{"compound": "tetragonal titanium tungsten oxide TiWO5", "space_group": "I4mm", "method": "PBEsol", "cell volume per atom [A^3/atom]": 17.4}
{"compound": "Hg2SeTe", "space_group": "R-3m", "method": "optB86b-vdW", "near-Fermi-level density of states (DOS, window half-width ≈ 0.2 eV) [states/eV per atom]": 0.553, "average Fermi velocity [10⁵ m/s]": 6.821}
{"compound": "trigonal PtSeS", "space_group": "P-3m1", "method": "vdW-DF-C09", "remark": "doubtful", "near-Fermi-level density of states (DOS, window half-width ≈ 0.2 eV) [states/eV per atom]": 0.168}
{"compound": "K2AgNiF6", "space_group": "Fm-3m", "method": "PBE", "calculated band-gap energy [eV]": 0.00}
{"compound": "Ni2Cu2CdGe", "space_group": "P-6m2", "method": "PET-OMat-S (machine-learned potential)", "K0 [GPa]": 132}
{"compound": "orthorhombic Ga3Al3P5As", "space_group": "Pmm2", "system": "-1% [100] uniaxial strain", "method": "PET-MAD-S 1.6 (machine-learned potential)", "cell volume per atom [A^3/atom]": 20.7}
{"compound": "monoclinic hafnium manganese lead silicide HfMnPb2Si2", "space_group": "C2/m", "system": "at the lattice parameters of NbMnPb2Si2", "method": "PBEsol", "mean NN distance [angstrom]": 2.678, "⟨d⟩ from the Hf site to its 10 NNs [angstrom]": 2.838}
{"compound": "orthorhombic intermetallic TaMo", "space_group": "Cmmm", "method": "revPBE", "cell volume per atom [A^3/atom]": 17.1}
{"compound": "trigonal chromium titanium niobium nitride CrTi4NbN6", "space_group": "P-3m1", "method": "PET-OMat-S (machine-learned potential)", "single-crystal elastic constant C44 [GPa]": 157.7, "VRH Poisson's ratio": 0.275, "longitudinal acoustic velocity (polycrystalline average) [km s⁻¹]": 8.505, "aggregate shear-wave velocity VS [km s⁻¹]": 4.740, "θD^el [K]": 736.8}
{"compound": "L11 AgSbTe2", "experiment": "AgSbTe2 (P4/mmm): volume 27.91 Å³/atom (293 K, diffraction)", "method": "MACE-MPA-0 (machine-learned potential)", "cell volume per atom [A^3/atom]": 28.9}
{"compound": "cubic HfOS", "space_group": "P213", "method": "HSE06@PBE", "calculated smallest direct gap [eV]": 4.864}
{"compound": "monoclinic ordered InGa0.5Al0.5Se3", "space_group": "Cm", "method": "PBE+D3", "calculated smallest direct gap [eV]": 0.689}
{"compound": "tetragonal ordered CuGa1.5Al1.5", "space_group": "P-4m2", "system": "pressurized to 10 GPa", "method": "PBEsol", "near-Fermi-level density of states (DOS, window half-width ≈ 0.2 eV) [states/eV per atom]": 0.311}
{"compound": "trigonal Ga2BAs3", "space_group": "P3m1", "system": "pressurized to 1.5 GPa", "method": "PBE", "cell volume per atom [A^3/atom]": 20.0}
{"compound": "rhombohedral gallium aluminum oxide GaAlO3", "space_group": "R32", "system": "(10-10) plane strained biaxially by -3.6%", "method": "PBE+SOC", "cell volume per atom [A^3/atom]": 9.0}
{"compound": "hexagonal tin tungsten sulfide SnWS4", "space_group": "P-6m2", "method": "rVV10", "formation energy per atom [eV/atom]": -0.45}
{"compound": "chalcopyrite CdSnAs2", "space_group": "I-42d", "method": "PET-OMat-S (machine-learned potential)", "lowest zone-centre optic mode frequency (negative when imaginary) [1/cm]": 32.43}
{"compound": "trigonal Ge3Pb2C3", "space_group": "P3m1", "method": "PBEsol", "near-Fermi-level density of states (DOS, window half-width ≈ 0.2 eV) [states/eV per atom]": 0.346}
{"compound": "tetragonal ordered Cu2Cd0.5Zn0.5SnS4", "space_group": "P-42m", "system": "(001) plane strained biaxially by -1%", "method": "PBEsol", "(001) out-of-plane strain [%]": 1.289}
{"compound": "cubic intermetallic Ta2MoOs", "space_group": "Fm-3m", "system": "+3% biaxial strain in (001), no Poisson relaxation", "method": "PBE", "calculated band-gap energy [eV]": 0.00}
{"compound": "orthorhombic cadmium indium oxide Cd2InO", "space_group": "Cmcm", "method": "PBE", "formation energy per atom [eV/atom]": -0.37}
{"compound": "orthorhombic ordered SnS1.5Se0.5", "space_group": "Imm2", "method": "LDA", "CBM effective mass [m_0]": 0.39}
{"compound": "WMo3Te8", "space_group": "Pmm2", "system": "-1% uniaxial strain along [001]", "method": "rev-vdW-DF2", "energy difference ΔE with respect to the unstrained lattice [meV/atom]": 0.998, "σ (uniaxial, tension positive) [GPa]": -1.217}
{"compound": "cubic iridium cadmium nitride Ir3CdN", "space_group": "Pm-3m", "method": "PET-OMat-S (machine-learned potential)", "K0 [GPa]": 233}